Simulation summary

With BLYP, we obtain for InF3 (space group Pm-3m) a bulk modulus K of 86 GPa.

Calculations on trigonal ordered InSe₀.₂₅S₀.₇₅ (space group P3m1, trigonal) with revPBE+D3(BJ) yield an E_form of -0.59 eV/atom.

Calculations on trigonal ordered Ta₁.₅Nb₁.₅C₂ (space group P3m1, trigonal) with GGA-PBE yield a near-Fermi-level density of states (DOS, window half-width ≈ 0.2 eV) of 0.576 states/eV per atom.

Calculations on tetragonal P₂Ru₂Y (space group I4/mmm, tetragonal) (under uniaxial strain of +1% in the [001] direction) with r2SCAN+SOC yield a near-Fermi-level density of states (DOS, window half-width ≈ 0.2 eV) of 0.345 states/eV per atom, an energy relative to the unstrained structure of 0.915 meV/atom and a uniaxial stress σ (positive in tension) of 1.874 GPa.

Calculations on Ta2ReRu (space group Fm-3m) with GGA-PBEsol (remark: without LO-TO splitting) yield a highest-frequency Γ mode without LO–TO splitting of 191 cm^-1.

Calculations on trigonal GaInNSb (space group P3m1, trigonal) (under biaxial strain of +1% in the (0001) plane) with DFT-LDA yield a near-Fermi-level density of states (DOS, window half-width ≈ 0.2 eV) of 0.206 states/eV per atom.

Calculations on Nowotny–Juza LiPZn (ε = +2.25% along [110], all other strain components zero) with GGA-PBEsol (remark: without LO-TO splitting) yield a highest-frequency Γ mode without LO–TO splitting of 371 cm^-1. Measurements on unstrained LiPZn (F-43m) find a highest zone-centre phonon of 363 cm⁻¹ (Raman scattering).

Calculations on trigonal Mo₂Pt₂Se₅Te₃ (space group P3m1, trigonal) with PBE+D3(BJ) yield a volume per atom of 21.5 Å3/atom.